Ti3MoSi8 (C222), ε_biax = -0.5% in the (001) plane by DFT (PBEsol) → calculated electronic band gap 0.0 eV
Mg2SSe (P3m1), under 1 GPa pressure by GW (G0W0@PBE) → calculated electronic band gap 4.3 eV
AgScP2O7 (I-4m2), under 2.5 GPa pressure by r²SCAN+D3(BJ)-ATM → V/N 10 A^3/atom
27R-silicon carbide, +1.6% axial strain in the [11-20] direction by DFT (PBE) → directionally averaged hole effective mass (harmonic mean) 0.588 m_e [experimental value: unstrained SiC (4H, P63mc): hole mass = 1 m_e (300 K)]
rocksalt indium(III) arsenide by DFT-LDA → calculated electronic band gap 0.0 eV [experimental value: InAs (F-43m): band gap = 0.35 eV (298 K)]
tetragonal calcium titanium oxide, +2.25% axial strain in the [100] direction by PET-MAD-S 1.6 (machine-learned potential) → V/N 11 A^3/atom [experimental value: unstrained CaTiO3 (I4/mcm): volume = 11.76 Å³/atom (298 K, diffraction)]
BaCaZrTiO6 (F-43m) by rSCAN (remark: doubtful: it includes the strain energy of another functional's geometry) → formation energy per atom -3.5 eV per atom
VSnS2Se2 (P3m1), ε_biax = +1% in the (0001) plane by DFT-LDA → magnetic moment 0.2 μ_B/atom
Y2GaSn2As (Amm2), -2.4% uniaxial strain along [100] by DFT (PBE) → V/N 24 A^3/atom
orthorhombic PdSe2 (Pbca) by rev-vdW-DF2 → V/N 21 A^3/atom [experimental value: volume = 21.20 Å³/atom (diffraction)]
GaB2N2Sb (Cm) by DFT (PBEsol) → density 4.486 g/cc, average distance from each atom to its closest neighbor 1.681 Å, lattice parameter a 8.787 Å, unit-cell parameter b 2.600 Å, lattice constant c 8.215 Å, conventional unit-cell parameter β 108.0 degrees
Pb4HgSnS6 (P-3m1) by r²SCAN+rVV10 → calculated minimum direct band gap 0.483 eV
GeSiO4 (Ima2) by DFT (PBE) → V/N 21 A^3/atom
ZrFeAuIn (P4mm) by PET-OMat-S (machine-learned potential) → bulk modulus 97 GPa
tetragonal tungsten(VI) oxide (P4/nmm), +2% axial strain in the [110] direction by DFT (PBEsol) → strain energy E_s 8.511 meV/atom, uniaxial stress (tension positive) 9.970 GPa
KSrBr3 (P4/mbm) by DFT (PBE) → formation energy per atom -2.0 eV per atom